First-principles data

## lutetium carbide (Lu$_{4}$C$_{3}$) (#220)
hybrid DFT (HSE06) results
calculated energy band gap: 1.21 eV

## copper oxide (Cu$_{3}$O) (#134)
hybrid DFT (HSE06) results
calculated energy band gap: 0.95 eV

## Ba-Pt compound BaPt (#225)
hybrid DFT (HSE06) results
calculated energy band gap: 0.49 eV

## ZnPt3O7 (R-3)
hybrid DFT (HSE06) results
calculated energy band gap: 3.14 eV

## Na5CuSb2 (Pmma)
HSE06+D3 results
calculated energy band gap: 0.91 eV

## Fe-Zn compound FeZn$_{3}$ (#221)
DFT (r2SCAN) results
calculated energy band gap: 0.00 eV

## cobalt germanide (Co$_{5}$Ge$_{3}$) (#189), no spin
DFT (r2SCAN) results
calculated energy band gap: 0.00 eV

## α-IrSn$_{4}$
DFT (r2SCAN) results
calculated energy band gap: 0.00 eV
lab value: IrSn4 (I41/acd): band gap 0 eV (a metal, no gap)

## OsIr2ZnGa2Ge2 (Pnn2)
hybrid DFT (HSE06) results
calculated energy band gap: 0.35 eV

## Na$_{2}$ZnSiS$_{4}$ (#7)
an optimally tuned hybrid with spin-orbit coupling results
calculated energy band gap: 5.33 eV

## Na-Ba-Bi compound Na$_{2}$BaBi$_{2}$ (#166)
HSE06+D3 results
calculated energy band gap: 0.00 eV

## ZnBe4Se5 (R3m)
DD-r²SCANH with spin-orbit coupling results
calculated energy band gap: 3.24 eV

## IrPTe (P213)
hybrid DFT (HSE06) results
calculated energy band gap: 1.53 eV

## ordered Mg$_{0.5}$Zn$_{0.5}$Sb$_{2}$ (#76)
hybrid DFT (HSE06) results
calculated energy band gap: 1.36 eV

## As4S5 (P21/m)
r²SCAN+rVV10 results
calculated energy band gap: 1.95 eV

## Be$_{3}$TeS$_{2}$ (#36)
DD-RSH-CAM with spin-orbit coupling results
calculated energy band gap: 4.08 eV